When CuTiGe (Pnma) is calculated with vdW-DF3-opt2 (remark: doubtful: it includes the strain energy of another functional's geometry), the E_f is -0.46 eV/atom. Measurements on CdCl2 (R-3m) find a volume of 24.94 Å³/atom (diffraction). We ran PET-MAD-S 1.6+D3(BJ) (machine-learned potential) on CdCl2 (cadmium dichloride) (No. 166) and found that its V/N is 24.7 A^3/atom.